Cu5Zn8 (I-43m): calculated and measured properties

Debye temperature: calculated: DFT-r2SCAN 405 K | experiment: 433 K (calorimetric, heat capacity below 4.2 K)
Lattice constant a: calculated: DFT-PBE 8.883 Å | experiment: 8.86 Å (γ, cI52); 8.878 Å (gamma-brass type (D8_2))
Band gap: calculated: RPBE 0.00 eV; DFT-r2SCAN 0.00 eV; DFT-PBEsol 0.00 eV; r2SCAN+rVV10 0.00 eV; DFT-PBE 0.00 eV | experiment: 0 eV (metallic, no gap)
Resistivity at 300 K: calculated: DFT-r2SCAN 6.6 μΩ cm | experiment: 10.7 μΩ cm (298 K)
Volume: calculated: PET-OMat-S (machine-learned potential) 13.41 Å³/atom; r2SCAN+rVV10 12.66 Å³/atom; DFT-r2SCAN 12.83 Å³/atom; DFT-PBEsol 12.67 Å³/atom; DFT-PBE 13.48 Å³/atom | experiment: 13.46 Å³/atom (diffraction)
Formation energy: calculated: DFT-r2SCAN -0.126 eV/atom; r2SCAN+rVV10 -0.129 eV/atom; DFT-PBEsol -0.122 eV/atom; PET-OMat-S (machine-learned potential) -0.097 eV/atom | experiment: -158 kJ/mol, or -0.126 eV/atom (formation enthalpy, 298 K)